{"formula": "PdNi2B", "sg": "Cmcm", "case": "+0.5% biaxial strain in the (001) plane", "xc": "r2SCAN", "lattice parameter a [Å]": 2.980, "b-axis lattice constant [Å]": 8.361, "cell parameter along the c axis [Å]": 6.624, "mass density [g cm⁻³]": 9.441, "mean nearest-neighbour (NN) spacing [Å]": 2.097, "distance from palladium to the closest atom in its first coordination shell [Å]": 2.277}
{"formula": "face-centered cubic nickel", "xc": "PBEsol", "lattice parameter a [Å]": 3.463, "mass density [g cm⁻³]": 9.387, "mean nearest-neighbour (NN) spacing [Å]": 2.449, "shortest interatomic distance involving Ni [Å]": 2.449, "experiment": "a = 3.524 Å (fcc), density 8.9 g/cm³ (fcc, 298 K)"}
{"formula": "RuCuAl₃", "sg": "I4mm, no. 107", "xc": "r2SCAN", "lattice parameter a [Å]": 3.123, "cell parameter along the c axis [Å]": 13.87, "mass density [g cm⁻³]": 6.030, "mean nearest-neighbour (NN) spacing [Å]": 2.555, "distance from ruthenium to the closest atom in its first coordination shell [Å]": 2.538, "maximum distance from Ru to its first-shell neighbors [Å]": 3.123}
{"formula": "C2GeSi", "sg": "R3m", "case": "-2% biaxial strain in the (0001) plane", "xc": "r²SCAN+rVV10", "lattice parameter a [Å]": 2.837, "cell parameter along the c axis [Å]": 39.73, "mass density [g cm⁻³]": 4.487, "mean nearest-neighbour (NN) spacing [Å]": 1.836, "distance from silicon to the closest atom in its first coordination shell [Å]": 1.791, "maximum distance from Si to its first-shell neighbors [Å]": 1.838}
{"formula": "NiCu₇", "sg": "I4/mmm, no. 139", "xc": "r2SCAN", "lattice parameter a [Å]": 3.572, "cell parameter along the c axis [Å]": 14.14, "mass density [g cm⁻³]": 9.267, "mean nearest-neighbour (NN) spacing [Å]": 2.506}
{"formula": "GaAl₂Sb₃", "sg": "P6₃mc, no. 186", "xc": "HSE06", "lattice parameter a [Å]": 4.343, "cell parameter along the c axis [Å]": 21.46, "mass density [g cm⁻³]": 4.633, "mean nearest-neighbour (NN) spacing [Å]": 2.664}
{"formula": "PtSn₂V₂S₁₀", "sg": "P-3m1, no. 164", "xc": "rev-vdW-DF2", "lattice parameter a [Å]": 3.516, "cell parameter along the c axis [Å]": 27.99, "mass density [g cm⁻³]": 4.738, "mean nearest-neighbour (NN) spacing [Å]": 2.465}
{"formula": "Rh₈CuNi", "sg": "P4/mmm, no. 123", "case": "pressure: 16 GPa", "xc": "r2SCAN", "lattice parameter a [Å]": 2.644, "cell parameter along the c axis [Å]": 18.00, "mass density [g cm⁻³]": 12.48, "mean nearest-neighbour (NN) spacing [Å]": 2.573, "distance from rhodium to the closest atom in its first coordination shell [Å]": 2.507, "maximum distance from Rh to its first-shell neighbors [Å]": 2.647}
{"formula": "MoRh6Sn", "sg": "P4/mmm", "xc": "r2SCAN", "lattice parameter a [Å]": 3.874, "cell parameter along the c axis [Å]": 7.788, "mass density [g cm⁻³]": 11.82, "mean nearest-neighbour (NN) spacing [Å]": 2.691, "distance from molybdenum to the closest atom in its first coordination shell [Å]": 2.675, "maximum distance from Mo to its first-shell neighbors [Å]": 2.739}
{"formula": "CoCu", "sg": "P3m1, no. 156", "xc": "PBEsol", "lattice parameter a [Å]": 2.475, "cell parameter along the c axis [Å]": 8.184, "mass density [g cm⁻³]": 9.370, "mean nearest-neighbour (NN) spacing [Å]": 2.428}
{"formula": "Fe₄O₅", "sg": "Cmcm, no. 63", "xc": "r2SCAN", "remark": "not the ground state", "lattice parameter a [Å]": 2.885, "b-axis lattice constant [Å]": 9.790, "cell parameter along the c axis [Å]": 12.58, "mass density [g cm⁻³]": 5.671, "mean nearest-neighbour (NN) spacing [Å]": 2.031, "experiment": "a = 2.893, b = 9.807, c = 12.583 Å (X-ray powder diffraction, on the paper's own axes)"}
{"formula": "ThSi2-type yttrium disilicide", "sg": "I4₁/amd, no. 141", "xc": "r2SCAN", "lattice parameter a [Å]": 3.977, "cell parameter along the c axis [Å]": 14.55, "mass density [g cm⁻³]": 4.187, "mean nearest-neighbour (NN) spacing [Å]": 2.582, "distance from silicon to the closest atom in its first coordination shell [Å]": 2.345, "maximum distance from Si to its first-shell neighbors [Å]": 2.396, "experiment": "a = 4.04, c = 13.42 Å (alpha-ThSi2 type), density 4.39 g/cm³ (tetragonal, theoretical density)"}
{"formula": "Ga4PAsSb2", "sg": "Amm2", "case": "at 0.5 GPa", "xc": "HSE06", "lattice parameter a [Å]": 4.122, "b-axis lattice constant [Å]": 8.246, "cell parameter along the c axis [Å]": 11.70, "mass density [g cm⁻³]": 5.247, "mean nearest-neighbour (NN) spacing [Å]": 2.478, "distance from gallium to the closest atom in its first coordination shell [Å]": 2.419}
{"formula": "KRhSe2", "sg": "R-3m", "case": "+2% uniaxial strain along [0001]", "xc": "HSE06", "lattice parameter a [Å]": 3.814, "cell parameter along the c axis [Å]": 21.93, "mass density [g cm⁻³]": 5.409, "mean nearest-neighbour (NN) spacing [Å]": 2.709, "distance from selenium to the closest atom in its first coordination shell [Å]": 2.518, "maximum distance from Se to its first-shell neighbors [Å]": 2.518}
{"formula": "In₄Ga₃AlAs₈", "sg": "P-4m2, no. 115", "case": "+3% [110] uniaxial strain", "xc": "HSE06", "lattice parameter a [Å]": 4.201, "cell parameter along the c axis [Å]": 23.43, "mass density [g cm⁻³]": 5.203, "mean nearest-neighbour (NN) spacing [Å]": 2.530, "distance from indium to the closest atom in its first coordination shell [Å]": 2.627, "maximum distance from In to its first-shell neighbors [Å]": 2.629}
{"formula": "Y₈C₂BiSb₃", "sg": "Amm2, no. 38", "xc": "r2SCAN", "lattice parameter a [Å]": 6.786, "b-axis lattice constant [Å]": 6.787, "cell parameter along the c axis [Å]": 15.78, "mass density [g cm⁻³]": 5.983, "mean nearest-neighbour (NN) spacing [Å]": 2.640}
{"formula": "NbP₆O₁₂", "sg": "R-3, no. 148", "case": "ε_biax = +1.2% in the (0001) plane", "xc": "r²SCAN+D3(BJ)", "lattice parameter a [Å]": 10.26, "cell parameter along the c axis [Å]": 9.185, "mass density [g cm⁻³]": 2.801, "mean nearest-neighbour (NN) spacing [Å]": 1.632, "distance from phosphorus to the closest atom in its first coordination shell [Å]": 1.593, "maximum distance from P to its first-shell neighbors [Å]": 1.653}
{"formula": "Ruddlesden–Popper Sr₃Ti₂O₇", "sg": "I4/mmm, no. 139", "case": "ε_biax = -3% in the (110) plane", "xc": "r2SCAN", "lattice parameter a [Å]": 3.889, "cell parameter along the c axis [Å]": 19.77, "mass density [g cm⁻³]": 5.232, "mean nearest-neighbour (NN) spacing [Å]": 2.071, "distance from strontium to the closest atom in its first coordination shell [Å]": 2.385, "maximum distance from Sr to its first-shell neighbors [Å]": 2.826, "experiment": "unstrained Sr3Ti2O7 (Ruddlesden-Popper, I4/mmm): a = 3.9, c = 20.4 Å"}
{"formula": "MgZn₄STe₄", "sg": "I-4m2, no. 119", "case": "+1.5% [110] uniaxial strain", "xc": "HSE06", "lattice parameter a [Å]": 4.305, "cell parameter along the c axis [Å]": 30.17, "mass density [g cm⁻³]": 4.920, "mean nearest-neighbour (NN) spacing [Å]": 2.602, "distance from zinc to the closest atom in its first coordination shell [Å]": 2.455, "maximum distance from Zn to its first-shell neighbors [Å]": 2.653}
{"formula": "Ru₅Rh", "sg": "C2/m, no. 12", "case": "ε_biax = +1.2% in the (001) plane", "xc": "r2SCAN", "lattice parameter a [Å]": 9.858, "b-axis lattice constant [Å]": 2.734, "cell parameter along the c axis [Å]": 12.58, "mass density [g cm⁻³]": 12.26, "mean nearest-neighbour (NN) spacing [Å]": 2.631, "distance from rhodium to the closest atom in its first coordination shell [Å]": 2.657}
{"formula": "C₄H₉N", "sg": "P2₁/c, no. 14", "xc": "HSE06+D3", "lattice parameter a [Å]": 8.531, "b-axis lattice constant [Å]": 5.152, "cell parameter along the c axis [Å]": 10.48, "mass density [g cm⁻³]": 1.100, "mean nearest-neighbour (NN) spacing [Å]": 1.082, "β (conventional cell) [degrees]": 111.1, "experiment": "a = 8.661, b = 5.208, c = 10.672 Å (single crystal, 135 K, single-crystal X-ray diffraction, on the paper's own axes)"}
{"formula": "Cs2TlRhCl6", "sg": "Fm-3m", "xc": "r2SCAN", "lattice parameter a [Å]": 10.67, "mass density [g cm⁻³]": 4.297, "mean nearest-neighbour (NN) spacing [Å]": 2.707}
{"formula": "BiTeSe₃", "sg": "P2₁/m, no. 11", "case": "pressure: 2 GPa", "xc": "r2SCAN", "lattice parameter a [Å]": 6.719, "b-axis lattice constant [Å]": 4.335, "cell parameter along the c axis [Å]": 10.40, "mass density [g cm⁻³]": 6.373, "mean nearest-neighbour (NN) spacing [Å]": 2.722, "distance from selenium to the closest atom in its first coordination shell [Å]": 2.481}
{"formula": "γ-nickel(II) orthosilicate", "case": "-1.5% [111] uniaxial strain", "xc": "HSE06", "lattice parameter a [Å]": 8.033, "mass density [g cm⁻³]": 5.370, "mean nearest-neighbour (NN) spacing [Å]": 1.766, "distance from silicon to the closest atom in its first coordination shell [Å]": 1.651, "maximum distance from Si to its first-shell neighbors [Å]": 1.653, "average transverse strain [%]": 0.448, "experiment": "unstrained Ni2SiO4 (spinel, Fd-3m): density 5.346 g/cm³ (from X-ray cell); unstrained Ni2SiO4 (γ (spinel), Fd-3m): a = 8.043 Å (296 K, X-ray diffraction)"}